At the DFT-PBEsol level, In₂GaAlAs₄ (indium gallium aluminum arsenide) (Cm, monoclinic) shows a D_calc of 5.109 g cm⁻³, an average nearest-neighbour interatomic distance of 2.499 angstrom, a lattice constant a of 13.81 angstrom, a lattice parameter b of 4.160 angstrom, a unit-cell parameter c of 7.196 angstrom and a β angle of the conventional unit cell of 100.1 deg.
According to DFT-PBE, calcium-site antimony (Sb(Ca)) in Li₃CaMnN₃ (lithium calcium manganese nitride) (R3̄, rhombohedral) (1-in-4 replacement) has a cell spin magnetic moment of 0.998 Bohr magnetons and a maximum local spin moment of 2.316 Bohr magnetons.
In experiments on Rb4Au7Sn2 (R-3m), a = 6.801, c = 29.09 Å (diffraction). According to DFT-PBE, Rb4Au7Sn2 (R-3m) has a lattice constant a of 6.956 angstrom and a unit-cell parameter c of 29.55 angstrom.
At the HSE06@PBE level, Ga₅P₂As₃ (100) (Imm2, orthorhombic) (3.9 Å thick film) shows a valence band maximum below the vacuum level of 5.77 eV.
According to DFT (LDA), a free-standing 2D crystal of NbTaO₄ (niobium tantalum oxide) (Cm, monoclinic) (2-layer) has a theoretical band gap of 0.00 eV.
According to PBEsol+D3, GaB₂P₃ (Cmc2₁, orthorhombic) has a theoretical HOMO-LUMO energy gap ΔEHL of 0.000 eV.
According to DFT-PBE, MoGeSi (Cmcm) has a lattice constant a of 4.640 angstrom, a lattice parameter b of 8.074 angstrom, a unit-cell parameter c of 4.634 angstrom, a D_calc of 7.524 g cm⁻³, an average nearest-neighbour interatomic distance of 2.643 angstrom and a minimum interatomic distance of 2.640 angstrom.
At the DFT-PBE level, YScNb₂O₈ (yttrium scandium niobium oxide) (P2, monoclinic) shows a direction-averaged hole mass mh (harmonic mean) of 2.422 m0.
At the vdW-DF-cx level, the (010) face of Sc₂Pt₃Si₂ (scandium platinum silicide) (Pbam, orthorhombic) (4.4 Å thick film) shows a density of states within about 0.2 eV of the Fermi energy of 0.599 states/eV per atom.
According to r2SCAN+SOC, titanium-site bismuth (Bi(Ti)) (site 1 of 2) in HfTi₃N₄ (hafnium titanium nitride) (Cmmm, orthorhombic) (1-in-12 replacement) (remark: doubtful: it includes the strain energy of another functional's geometry) has a substitution energy of 9.30 eV.
At the DFT-PBE level, the (100) face of BaRhAgAs₂ (barium rhodium silver arsenide) (I4̄m2, tetragonal) (8.9 Å thick film) shows an average nearest-neighbour interatomic distance of 2.655 angstrom, a distance between the top and bottom atomic planes of the slab of 8.083 angstrom and a minimum interatomic distance of 2.432 angstrom.
According to DFT (LDA), SnGeSi₁₄ (Cm, monoclinic) (remark: doubtful: it includes the strain energy of another functional's geometry) has an E_form of 0.05 eV atom⁻¹.